(NH4)4P4O12 (Cmce): theory against experiment

### Density
| source | value | notes |
|---|---|---|
| measured | 1.79 g/cm³ | ammonium tetrametaphosphate, single crystal, directly measured density |
| r2SCAN+rVV10 | 1.86 g/cm³ | calculated |

### Volume
| source | value | notes |
|---|---|---|
| measured | 9.91 Å³/atom | diffraction |
| r2SCAN+rVV10 | 9.61 Å³/atom | calculated |